First-principles data

MoW3Os2Te8 [P1] by mBEEF (remark: doubtful: it includes the strain energy of another functional's geometry) => E<sub>mix</sub> (ref. Mo<sub>2</sub>OsTe<sub>4</sub> and W<sub>2</sub>OsTe<sub>4</sub>, both P-1) -2.044 meV/atom
V9W4 [R-3m], neutral W vacancy (16-fold site), 52-atom cell by PBEsol => DOS near E<sub>F</sub> (about ±0.4 eV) 1.002 states/eV per atom
RhPdZnGa [F-43m] by r²SCAN => DOS near E<sub>F</sub> (about ±0.2 eV) 0.445 states/eV per atom, mean magnitude of the group velocity on the Fermi surface 5.371 10⁵ m/s
InAl<sub>2</sub>As<sub>2</sub>Sb [P3m1], tin substituting for arsenic (Sn<sub>As</sub>) (site 3 of 4), 1-in-12 replacement by PBEsol => substitutional energy 1.50 eV
HfTaC2 [P4/nmm], (110) surface, 4.5 Å film by PBEsol => DOS near E<sub>F</sub> (about ±0.2 eV) 0.330 states/eV per atom
LiRaAgAs2 [I-4m2] by HSE06 => calculated band gap 0.00 eV
La<sub>2</sub>Pd<sub>3</sub>AgGe<sub>4</sub> [P-4m2] by r²SCAN => DOS near E<sub>F</sub> (about ±0.4 eV) 0.457 states/eV per atom
gallium tantalate [Pbcn], (010) slab, thickness t = 11.6 Å by r²SCAN => calculated band gap 3.71 eV [measured: bulk GaTaO4 (P2/c): band gap = 4.61 eV (powder, diffuse reflectance)]
Ca<sub>2</sub>RhIn<sub>3</sub> [P6<sub>3</sub>/mmc], (10-10) slab, thickness t = 15.3 Å by r²SCAN => ⟨d<sub>NN</sub>⟩ 2.971 Å, film thickness measured between the outermost atomic centers 13.93 Å, separation of the closest pair of atoms 2.783 Å
Pd4Cu3As [I4/mmm], Ga substituting for As, 1 in 4 by N12 => DOS near E<sub>F</sub> (about ±0.4 eV) 0.367 states/eV per atom
Sb<sub>3</sub>AsS<sub>6</sub>, neutral arsenic vacancy defect (Vac<sub>As</sub>) in a sheet, 40-atom supercell by PBEsol => distance between the outermost atomic planes 5.270 Å, average outward breathing displacement of the defect's nearest neighbours 0.410 Å, largest displacement of a host atom 0.642 Å
Ni<sub>2</sub>HfGe<sub>2</sub> [I4/mmm], (100) slab, thickness t = 3.8 Å by PBEsol => E<sub>vac</sub> − E<sub>F</sub> 4.51 eV
Hf<sub>2</sub>Zr<sub>2</sub>Ni<sub>3</sub>As<sub>8</sub> [P-4m2], silicon substituting for arsenic (Si<sub>As</sub>) (site 3 of 4), 12.5% Si doping by WC => DOS near E<sub>F</sub> (about ±0.4 eV) 0.498 states/eV per atom
MgZn2-type KAg<sub>2</sub>, (10-10) slab, thickness t = 14.9 Å by PBEsol => E<sub>vac</sub> − E<sub>F</sub> 2.40 eV
Mg<sub>2</sub>InN [R-3m] by optB88-vdW (remark: doubtful) => mean magnitude of the group velocity on the Fermi surface 5.426 10⁵ m/s
α-Zr<sub>2</sub>N<sub>2</sub>S, (11-20) slab, thickness t = 3.6 Å by r²SCAN => electron affinity 3.69 eV
CaPb<sub>4</sub>S<sub>5</sub> [Immm], (010) slab, thickness t = 8.8 Å by LDA (remark: doubtful: it includes the strain energy of another functional's geometry) => surface energy γ 0.42 J/m^2
GdZnAsO [P4/nmm], (100) surface, 3.9 Å film by PBEsol => surface energy γ 0.84 J/m^2
BaSrMnO<sub>4</sub> [I4mm], yttrium substituting for strontium (Y<sub>Sr</sub>), 1-in-4 replacement by HSE06 => calculated widest band gap in the vicinity of the Fermi level 0.735 eV, calculated energy gap between occupied and unoccupied states 0.000 eV, total spin moment per cell 1 Bohr magnetons, max. atomic spin moment m<sub>s</sub> 3.398 Bohr magnetons
AcCN2F [P21/m], (010) surface, 6.2 Å film by mBEEF (remark: doubtful: it includes the strain energy of another functional's geometry) => surface energy γ 0.65 J/m^2
silver tricyanomethanide [Ima2] by GW (G₀W₀@r2SCAN) => calculated widest band gap in the vicinity of the Fermi level 5.756 eV, calculated energy gap between occupied and unoccupied states 5.756 eV
C<sub>3</sub>NH<sub>5</sub>Br [P-1], isolated sheet, number of layers: 2 by rVV10 => IP 6.78 eV
W<sub>2</sub>SeTe<sub>3</sub> [Cm], isolated sheet, number of layers: 2 by r2SCAN+SOC (remark: doubtful) => electron affinity 3.54 eV
Cs<sub>2</sub>CaH<sub>4</sub> [I4/mmm] by G0W0+BSE => E<sub>B</sub> of the lowest-lying direct exciton 0.744 eV, optical gap (lowest bright exciton) 5.025 eV, refractive index n at 589 nm with electron-hole interaction 1.798